## AlS2 (P-1)
DSH results
computed smallest direct gap: 3.352 eV

## C4H4N8O2 (P21/c), +1.2% uniaxial deformation along [001]
HISS results
computed smallest direct gap: 4.148 eV

## NiMnCoFe3 (P4mm)
rMS-RPBEl results
remark: doubtful: it includes the strain energy of another functional's geometry
formation energy: 0.02 eV/atom

## HgMgGe2As4 (I-4)
TASK results
computed smallest direct gap: 0.816 eV

## MnMoCl5 (C2/c)
r2SCAN results
volume: 26.8 Å³/atom

## gamma-AlTi (P4/mmm), +1.5% uniaxial deformation along [110]
EAM (force field) results
remark: without LO-TO splitting
highest zone-center phonon: 288 cm-1

## InB7P6As2 (P3m1), biaxial ε_∥ = +0.8%, (0001) plane
HSE06+D3(BJ) results
density of states within about 0.4 eV of the Fermi level: 0.071 states/eV per atom

## Al6SbAs5 (R3)
PBEsol results
remark: without LO-TO splitting
highest zone-center phonon: 355 cm-1

## Cu3FeZr4 (Pmmm)
PBEsol results
magnetic moment: 0.01 μB/atom

## Ru5NbGe4 (P4/mmm)
HSE06 results
computed band gap: 0.00 eV

## Cr4ScC4 (I4/m), P = 4 GPa
PBEsol results
density of states within about 0.2 eV of the Fermi level: 0.749 states/eV per atom

## Nb3HfCN2 (Imm2)
mBEEF results
density of states within about 0.2 eV of the Fermi level: 0.425 states/eV per atom

## Cu3Co (Cmmm), fixed CoPt3 cell
r2SCAN results
density of states within about 0.2 eV of the Fermi level: 0.424 states/eV per atom
mean Fermi velocity: 6.210 10⁵ m/s
spin polarisation near the Fermi level: -23.26 %
largest spin moment on one atom: 2.046 μB
orbital moment of the most magnetic element: 0.092 μB

## Co3PtNi2 (P3m1)
r2SCAN results
remark: doubtful: it includes the strain energy of another functional's geometry
formation energy: 0.04 eV/atom

## Pt3PdSi4 (P-1)
HISS results
remark: doubtful: it includes the strain energy of another functional's geometry
energy relative to the Pm order: -4.508 meV/atom

## Zr3TiO8 (P-43m), +2.4% biaxial strain in the (001) plane
r2SCAN results
remark: doubtful
electron effective mass: 2.32 m_e

## CrRe4Si3 (I4/mcm)
PBEsol results
volume: 13.0 Å³/atom

## VAg2Cl5Br (I4mm)
PET-OMat-S (machine-learned potential) results
formation energy: -0.90 eV/atom

## Rh2MnSe6 (C2/m)
PET-OMat-S (machine-learned potential) results
shear modulus (Hill average): 48.47 GPa
Young's modulus (Hill average): 120.1 GPa
Poisson's ratio (Hill average): 0.238
longitudinal speed of sound in a polycrystal: 4.440 km/s
transverse speed of sound in a polycrystal: 2.602 km/s
elastic Debye temperature: 322.3 K

## CuBaTe2 (P4/nmm), biaxial ε_∥ = -0.5%, (001) plane
PBEsol results
density of states within about 0.2 eV of the Fermi level: 0.201 states/eV per atom
energy relative to the unstrained cell: 0.426 meV/atom
mean in-plane stress, positive in tension: -0.507 GPa

## Al6IrY (P4/mmm)
HSE06 results
density of states within about 0.2 eV of the Fermi level: 0.279 states/eV per atom

## Na2MoF6 (P-31m), +1.5% biaxial strain in the (10-10) plane, other dimensions held
HSE06 results
largest spin moment on one atom: 1.738 μB

## Al2In3N2P3 (R3m)
PET-MAD-S 1.6 (machine-learned potential) results
volume: 19.2 Å³/atom

## hexagonal HfB2, +3% uniaxial deformation along [1-100]
r²SCAN-L results
volume: 10.1 Å³/atom
expt.: unstrained HfB2 (P6/mmm): volume = 9.90 Å³/atom (diffraction)